DFT results

1. (100) tetragonal Cd4HgTe5 surface (space group I-4m2), thickness t = 9.2 Å: DFT-HSE06 calculated band gap 1.89 eV [experiment: bulk Cd4HgTe5 (alloy, F-43m): band gap 1.05 eV (300 K, optical transmission)]
2. (100) orthorhombic ZrTiSi2 surface (space group Pmn21), thickness t = 7.4 Å: MACE-MPA-0 (machine-learned potential) surface energy 1.87 J/m2
3. tetragonal NiCu2Al (space group P4/mmm): DFT-r2SCAN formation energy per atom -0.29 eV atom⁻¹
4. hexagonal SrAg3Ga2 (space group P6/mmm): DFT-r2SCAN density of states within about 0.4 eV of the Fermi energy 0.430 states/eV per atom
5. orthorhombic Ru2PtAl3 (space group Cmmm), Ni(Al) (14-fold site), 1/12 substitution: GAM (remark: doubtful: it includes the strain energy of another functional's geometry) ΔE_sub 2.12 eV
6. tetragonal Hf3MnRu2 (space group P4/mmm): DFT-PBEsol a-axis lattice constant 3.171 Å, c 9.540 Å, D_calc 13.72 g cm⁻³, ⟨dNN⟩ 2.733 Å, mean Hf–neighbor distance (14 nearest neighbors) 2.931 Å
7. rhombohedral Y5Sc3As8 (space group R-3m), neutral Vac(As) (next to 3 Sc and 3 Y), 32-atom simulation cell: DFT-HSE06 calculated occupied-unoccupied gap 0.000 eV
8. hexagonal ZrNb3N4 (space group P-6m2): DFT-HSE06 density of states within about 0.4 eV of the Fermi energy 0.185 states/eV per atom
9. La5As4Bi (space group I4/mmm), (110) surface, 6.2 Å film: DFT-PBEsol calculated band gap 0.00 eV
10. VPd14Ga (space group P4/mmm), neutral Pd vacancy (site 3 of 5), 32-atom cell: DFT-PBEsol density of states within about 0.4 eV of the Fermi energy 1.167 states/eV per atom, spin polarization around the Fermi energy 7.66 %, net μ_spin per cell 1.357 μ_B, largest local spin magnetic moment μ_spin 0.691 μ_B
11. hexagonal titanium (space group P6/mmm), Sc(Ti) (14-fold site), 1/36 substitution: BEEF-vdW (remark: doubtful: it includes the strain energy of another functional's geometry) ΔE_sub 0.20 eV
12. LaAlWO6 (space group P312), Ce substituting for La, 1 in 6: DFT-r2SCAN ΔE_sub 0.23 eV